Computed values

| Formula | Space group | Case | Functional | Result | measured |
|---|---|---|---|---|---|
| Zr2N2O | I4/mmm | - | GGA-PBEsol | modulus of rigidity (Hill average) 38.80 GPa; Young's modulus E in the Hill approximation 107.5 GPa; ω_max(Γ) of the simulation cell 815.4 cm^-1; Hill-averaged Poisson ratio 0.386; longitudinal sound velocity v_l (polycrystalline) 6.968 km/s; speed of sound (shear waves, polycrystal) 3.007 km/s | - |
| Pb2TiSnO6 | P4/mmm | - | SevenNet-l3i5+D3(BJ) (machine-learned potential) | modulus of rigidity (Hill average) 85.17 GPa; Young's modulus E in the Hill approximation 217.1 GPa; C11 280.3 GPa; C12 95.07 GPa; C13 100.5 GPa; C33 289.8 GPa | - |
| MnFeNi2 | Imm2 | - | PET-OMat-S (machine-learned potential) | modulus of rigidity (Hill average) 92.89 GPa; Young's modulus E in the Hill approximation 182.9 GPa; Hill-averaged Poisson ratio -0.015; longitudinal sound velocity v_l (polycrystalline) 4.617 km/s; speed of sound (shear waves, polycrystal) 3.289 km/s; Θ_D (elastic) 476.4 K | - |
| silver nitrate | R3m | - | GGA-PBEsol | modulus of rigidity (Hill average) 5.17 GPa; Young's modulus E in the Hill approximation 14.93 GPa; Hill-averaged Poisson ratio 0.442 | - |
| cubic diamond (carbon) | - | - | MACE-MPA-0 (machine-learned potential) | modulus of rigidity (Hill average) 401.3 GPa; Young's modulus E in the Hill approximation 877.0 GPa; C11 738.2 GPa; C12 169.2 GPa; C44 505.3 GPa; Hill-averaged Poisson ratio 0.093 | shear modulus 532.6 GPa (diamond, single crystal, GHz-ultrasonic interferometry), Young's modulus 1180 GPa (diamond), C11 1079 GPa (single crystal, 300 K), C12 125.2 GPa (diamond), C44 578 GPa (single crystal, 300 K), Poisson's ratio 0.07 (diamond, CVD) |
| Ti2SnPb3O9 | P4mm | - | MACE-MPA-0 (machine-learned potential) | modulus of rigidity (Hill average) 33.62 GPa; Young's modulus E in the Hill approximation 86.84 GPa; C11 168.3 GPa; C12 86.21 GPa; C13 49.80 GPa; C33 54.45 GPa | - |
| calcium titanate | Pm-3m | in the SrTiO3 lattice | PET-OMAD-S+D3(BJ) (machine-learned potential) | modulus of rigidity (Hill average) 102.0 GPa; Young's modulus E in the Hill approximation 252.8 GPa; C11 319.8 GPa; C12 82.74 GPa; C44 92.22 GPa | unstrained CaTiO3 (perovskite, Pnma): shear modulus 104 GPa |
| ordered GaP0.6As0.2Sb0.2 | Cm | - | PET-OMAD-S (machine-learned potential) | modulus of rigidity (Hill average) 36.45 GPa; Young's modulus E in the Hill approximation 92.63 GPa; Hill-averaged Poisson ratio 0.271; theoretical Vickers hardness (H_v, empirical model) 5.503 GPa; longitudinal sound velocity v_l (polycrystalline) 4.920 km/s; speed of sound (shear waves, polycrystal) 2.759 km/s | - |